Computed values

DFT (LDA) predicts that Ruddlesden-Popper barium orthostannate (I4/mmm) (+3% shear deformation between [001] and [100]) (remark: without LO-TO splitting) has a highest optical phonon frequency at Γ of 646 cm-1.

SevenNet-l3i5 (machine-learned potential) predicts that SrBi$_2$HfO$_6$ (R3) (under an applied pressure of 3 GPa) (remark: without LO-TO splitting) has a highest optical phonon frequency at Γ of 612 cm-1.

DFT-r2SCAN gives Lu$_3$Ni$_2$Au (P4/mmm) (remark: without LO-TO splitting) a highest optical phonon frequency at Γ of 146 cm-1.

DFT-r2SCAN gives Cs$_4$BaSr$_3$Bi$_4$ (I$\bar{4}$2m) (-1.6% isotropic strain within the (001) plane) (remark: without LO-TO splitting) a highest optical phonon frequency at Γ of 136 cm-1.

DFT-HSE06 predicts that W2GaC (P63/mmc) (remark: without LO-TO splitting) has a highest optical phonon frequency at Γ of 654 cm-1.

HSE06+D3 gives bromine chloride (BrCl) (Cmcm) (-0.5% isotropic strain within the (100) plane) (remark: without LO-TO splitting) a highest optical phonon frequency at Γ of 298 cm-1.

CHGNet 0.3.0 (machine-learned potential) predicts that Ni2Ga2Sn (P-3m1) (-3% biaxial strain in the (0001) plane) (remark: without LO-TO splitting) has a highest optical phonon frequency at Γ of 186 cm-1.

DFT-PBEsol gives Ga8P7As (P3m1) (remark: without LO-TO splitting) a highest optical phonon frequency at Γ of 383 cm-1.

DFT-PBEsol predicts that CuGa3P2Se2 (P-4m2) (remark: without LO-TO splitting) has a highest optical phonon frequency at Γ of 364 cm-1.

HSE06+D3(BJ) gives BiAlSb$_2$S$_6$ (R3m) (remark: without LO-TO splitting) a highest optical phonon frequency at Γ of 378 cm-1.

PET-OMat-S (machine-learned potential) predicts that niobium diarsenide (NbAs$_2$) (C2/m) (-3% isotropic strain within the (100) plane) (remark: without LO-TO splitting) has a highest optical phonon frequency at Γ of 278 cm-1. Experimentally, unstrained NbAs2 (monoclinic, C2/m) has a highest zone-centre phonon of 300 cm⁻¹ (single crystal, 10 K, polarized Raman scattering).

MACE-MPA-0 (machine-learned potential) gives Cu$_2$CdSnSSe$_3$ (Cm) (remark: without LO-TO splitting) a highest optical phonon frequency at Γ of 283 cm-1.

PET-OMAD-S (machine-learned potential) predicts that GaAl2Sb3 (C222) (remark: without LO-TO splitting) has a highest optical phonon frequency at Γ of 328 cm-1.

PET-MAD-S 1.6 (machine-learned potential) predicts that NaCl-type gallium(II) telluride (remark: without LO-TO splitting) has a highest optical phonon frequency at Γ of 67 cm-1. As measured, GaTe (monoclinic layered, C2/m) has a highest zone-centre phonon of 283 cm⁻¹ (single crystal, 300 K, micro-Raman).

AM05 predicts that Pb$_2$HgZnS$_4$ (P3m1) (remark: without LO-TO splitting) has a highest optical phonon frequency at Γ of 302 cm-1.

DFT-r2SCAN gives Pb$_2$HfZrO$_6$ (P1) (under an applied pressure of 6 GPa) (remark: without LO-TO splitting) a highest optical phonon frequency at Γ of 812 cm-1.

DFT-HSE06 gives HfTiPd2W2 (Imm2) (remark: without LO-TO splitting) a highest optical phonon frequency at Γ of 296 cm-1.

DFT-r2SCAN predicts that Cd$_4$O$_3$S (I$\bar{4}$2m) (under an applied pressure of 12 GPa) (remark: without LO-TO splitting) has a highest optical phonon frequency at Γ of 511 cm-1.

DFT-PBEsol gives FeAlGe (P4/nmm) (remark: without LO-TO splitting) a highest optical phonon frequency at Γ of 361 cm-1.

r2SCAN+rVV10 predicts that InGeCrF6 (P3) (remark: doubtful; without LO-TO splitting) has a highest optical phonon frequency at Γ of 576 cm-1.

PET-MAD-S 1.6 (machine-learned potential) predicts that Ca$_2$TeF$_2$ (I4/mmm) (remark: without LO-TO splitting) has a highest optical phonon frequency at Γ of 326 cm-1.

rigid-ion Morse (force field) gives Ruddlesden-Popper strontium orthotitanate (remark: without LO-TO splitting) a highest optical phonon frequency at Γ of 691 cm-1. Experiment gives Sr2TiO4 (I4/mmm) a highest zone-centre phonon of 578 cm⁻¹ (powder, Raman).

SevenNet-l3i5 (machine-learned potential) predicts that NbMo$_2$ (Cmcm) (under an applied pressure of 6 GPa) (remark: without LO-TO splitting) has a highest optical phonon frequency at Γ of 226 cm-1.

DFT-r2SCAN predicts that Au2HgGeS2Te2 (C2) (remark: without LO-TO splitting) has a highest optical phonon frequency at Γ of 348 cm-1.

PET-OMat-S+D3(BJ) (machine-learned potential) predicts that Li$_2$YLuSeS$_3$ (Pm) (remark: without LO-TO splitting) has a highest optical phonon frequency at Γ of 309 cm-1.

DFT-HSE06 predicts that Y$_4$AsBiSb$_2$ (Cmmm) (-2.4% isotropic strain within the (001) plane) (remark: without LO-TO splitting) has a highest optical phonon frequency at Γ of 205 cm-1.

PET-MAD-S 1.6 (machine-learned potential) gives SrAgSi3 (I4mm) (+2.4% biaxial strain in the (110) plane) (remark: without LO-TO splitting) a highest optical phonon frequency at Γ of 335 cm-1.

DFT (LDA) gives KAuF6 (R-3m) (remark: without LO-TO splitting) a highest optical phonon frequency at Γ of 628 cm-1.

PET-OMat-S (machine-learned potential) gives BaAu2SiSe2Te2 (C2) (remark: without LO-TO splitting) a highest optical phonon frequency at Γ of 380 cm-1.

DFT-r2SCAN gives Na$_2$Cu$_2$ZrTe$_4$ (C2/m) (remark: without LO-TO splitting) a highest optical phonon frequency at Γ of 194 cm-1.

MACE-MPA-0 (machine-learned potential) predicts that SrSn$_3$O$_4$ (P$\bar{6}$2c) (remark: without LO-TO splitting) has a highest optical phonon frequency at Γ of 551 cm-1.

vdW-DF2 gives chalcopyrite ZnSnAs2 (I-42d) (-0.8% uniaxial strain along [001]) (remark: without LO-TO splitting) a highest optical phonon frequency at Γ of 199 cm-1.